First-principles data

LaTaO4 (lanthanum orthotantalate) (space group I4_1/a, #88), 1.5 GPa / MACE-MPA-0 (machine-learned potential) / atomic volume: 14.3 Å3/atom [measured: LaTaO4 (Cmc21) at ambient pressure: volume 13.61 Å³/atom (diffraction)]
GaAsS4 (space group I-4), at 1.5 GPa / PBEsol / low-frequency dielectric constant: 11.0
MgN4TiZnZr (space group P2/m, #10) / LDA (remark: doubtful) / mh* (harmonic average over directions): 0.749 m0
F6RuSb (space group R-3, #148) / HSE06 (remark: doubtful: it relaxed to a cell whose proportions differ from the given one's by over 8%) / net magnetic moment μ: 0.12 Bohr magnetons per atom
CdInSbSe (space group R3m, #160) / PET-OMAD-S (machine-learned potential) / elastic stiffness coefficient c44: 16.83 GPa / ν (Hill average): 0.309 / longitudinal wave velocity of the polycrystalline aggregate: 3.506 km s⁻¹ / shear sound speed (polycrystalline): 1.843 km s⁻¹ / Debye temperature (elastic): 194.3 K
Mg2Sc6CO (space group Fm-3m) / HSE06 (remark: without LO-TO splitting) / highest-frequency Γ mode without LO–TO splitting: 496 cm⁻¹
Ca3ZnAl3Ga2 (space group P-62m) / PBEsol (remark: without LO-TO splitting) / highest-frequency Γ mode without LO–TO splitting: 263 cm⁻¹
Al2In4PSb5 (space group P3m1, #156), biaxially strained by +3% in the (0001) plane, cell otherwise fixed / PET-OMat-S (machine-learned potential) / lowest optical-branch frequency at the BZ center (negative for an imaginary mode): 24.37 cm⁻¹